## Al4CoNiRh2 (R-3m)
PET-OMat-S (machine-learned potential) results
atomic volume: 12.8 Å³ per atom

## NbS (P-6m2), -1% biaxial strain parallel to (10-10)
DFT-HSE06 results
atomic volume: 15.1 Å³ per atom
experiment: unstrained NbS (P-6m2): volume = 15.55 Å³/atom (diffraction)

## Al6InP7 (R3m), +2% axial strain in the [11-20] direction
DFT-PBEsol results
atomic volume: 21.3 Å³ per atom

## RhSSb (Pmn21)
MACE-MPA-0 (machine-learned potential) results
atomic volume: 19.6 Å³ per atom

## AlAs5Ga6N2 (Cm), -2.4% axial strain in the [010] direction
DFT-PBEsol results
atomic volume: 18.6 Å³ per atom

## NiRu3W2 (Cm), +1.2% biaxial strain parallel to (100)
DFT-HSE06 results
atomic volume: 14.0 Å³ per atom

## Cu8GaGe2 (Immm)
DFT-PBEsol results
atomic volume: 12.7 Å³ per atom

## MgO4Ti2 (Cmcm), -1.5% biaxial strain parallel to (001)
DFT-r2SCAN results
atomic volume: 9.6 Å³ per atom

## V8Zn (I4/mmm)
DFT-PBEsol results
atomic volume: 13.0 Å³ per atom

## Al4BP5 (I-4m2)
LAK results
atomic volume: 18.9 Å³ per atom

## GeSi2Sn3 (C222)
SCAN results
atomic volume: 27.7 Å³ per atom

## IrMoO6Ru (P-3m1), P-3m1 ordering, 0% unlike pairs
MACE-MPA-0 (machine-learned potential) results
atomic volume: 10.1 Å³ per atom

## As3SbSe6 (P21/m), -0.8% axial strain in the [100] direction
r2SCAN+D3(BJ) results
atomic volume: 25.4 Å³ per atom

## Cu7Pt5 (Cm), +1.5% biaxial strain parallel to (001)
DFT-r2SCAN results
atomic volume: 13.3 Å³ per atom

## CoGaNiTa (F-43m)
PET-OMat-S (machine-learned potential) results
atomic volume: 13.2 Å³ per atom

## NbPdSi (Pnma), +2% biaxial strain in the (001) plane
DFT-PBEsol results
atomic volume: 15.2 Å³ per atom

## FeSbO4 (I41md)
DFT-r2SCAN results
atomic volume: 10.8 Å³ per atom

## Pd5Ni7 (Cmmm)
DFT-PBEsol results
atomic volume: 12.3 Å³ per atom

## As3B5PSb (R3m)
GFN1-xTB (tight binding) results
atomic volume: 13.5 Å³ per atom

## Al3AsN2 (Cmc21)
DFT-PBEsol results
atomic volume: 13.4 Å³ per atom

## Ge2Hf2Pd4Si2Zr (Immm)
DFT-HSE06 results
atomic volume: 16.3 Å³ per atom

## Ru4SiV2Zn (P4/nmm), +4.5% biaxial strain parallel to (100)
DFT-PBEsol results
atomic volume: 13.5 Å³ per atom

## MgPb2SnS4 (C2/m)
DFT-r2SCAN results
atomic volume: 24.0 Å³ per atom

## MnP-type GePd
SevenNet-0 (machine-learned potential) results
atomic volume: 16.6 Å³ per atom
experiment: volume = 15.75 Å³/atom (diffraction)

## quaternary Heusler CoCrFeGe (F-43m)
r2SCAN+rVV10 results
atomic volume: 11.3 Å³ per atom

## ErNbO6Pb2 (Fm-3m)
MACE-MPA-0 (machine-learned potential) results
atomic volume: 14.9 Å³ per atom

## Cd2Hg4S5Se (P3m1)
PET-OMat-S (machine-learned potential) results
atomic volume: 27.3 Å³ per atom

## As2Cu2Hf2SiSn (P-4m2)
r2SCAN+SOC results
atomic volume: 17.0 Å³ per atom

## Pd2PtZn6 (C2/m), -0.75% biaxial strain parallel to (001)
DFT-r2SCAN results
atomic volume: 14.0 Å³ per atom

## MoS2Te2Zr (P-6m2)
rev-vdW-DF2 results
atomic volume: 22.3 Å³ per atom

## O6Pb2SnZr (Pm), +1.5% biaxial strain parallel to (001)
SevenNet-l3i5 (machine-learned potential) results
atomic volume: 15.1 Å³ per atom

## Co2HfIn2Ir2Zr (P-4m2)
DFT-PBEsol results
atomic volume: 16.0 Å³ per atom